Computed values

Calculations on orthorhombic terbium manganite with BEEF-vdW (remark: 4f levels left out) yield a calculated bandgap of 0.91 eV. In experiments on it, the smallest direct gap is 1.7 eV (single crystal, 295 K, ellipsometry).